As measured, TiO2 (TiO2(B)) has a band gap of 3.0 eV (n-type). With GW (G₀W₀@PBE), we obtain for TiO$_{2}$ (titania) [P4$_{2}$/nmc, No. 137] a computed electronic band gap of 3.93 eV. With DFT-HSE06, we obtain for SnPbSeTe [P4/nmm, No. 129] a computed electronic band gap of 0.22 eV. With HSE06@PBE, we obtain for Sn$_{3}$GeSi$_{4}$C$_{8}$ [R3m, No. 160] a computed electronic band gap of 1.69 eV. When bulk Bi2Se2Te (alloy, R-3m) is measured, the band gap is 0.25 eV (ARPES at 10-80 K). With r²SCAN+D3(BJ), we obtain for a sheet of skippenite (Bi2Se2Te) [R-3m] (2 layers) a computed electronic band gap of 1.10 eV. Calculations on the (001) surface of TiGe2O6 [C2] (11.7 Å film) with DFT-HSE06 yield a computed electronic band gap of 5.85 eV. Calculations on a (11$\bar{2}$0)-oriented SrAgCuSi surface [R3m, No. 160] (8.4 Å film) with DFT-PBEsol yield a computed electronic band gap of 0.00 eV. With HSE06+D3(BJ), we obtain for the (001) face of AgP$_{2}$ (silver diphosphide) [P2$_{1}$/c, No. 14] (10.7 Å film) (remark: doubtful: the step to a band edge, which was taken from another method's bands, may not hold here) a computed electronic band gap of 0.35 eV. With PBE+D3(BJ), we obtain for Sc$_{2}$SbAsSe$_{4}$Te$_{2}$ [Pm, No. 6] a computed electronic band gap of 0.36 eV. With rev-vdW-DF2, we obtain for a two-dimensional crystal of AuTlI$_{4}$ [P2$_{1}$/c, No. 14] (2 layers) a computed electronic band gap of 0.29 eV. With DFT-PBEsol, we obtain for a (110)-oriented β1-NiZn surface [P4/mmm, No. 123] (5.7 Å film) a computed electronic band gap of 0.00 eV. With PBE0, we obtain for a two-dimensional crystal of Ti$_{4}$N$_{4}$Cl$_{3}$Br [Fmm2, No. 42] (2 layers) a computed electronic band gap of 2.13 eV. Experiment gives bulk Te (P3121) a band gap of 0.33 eV. Calculations on the (0001) surface of trigonal Te [P3121] (17.9 Å film) with HSE03 yield a computed electronic band gap of 0.27 eV.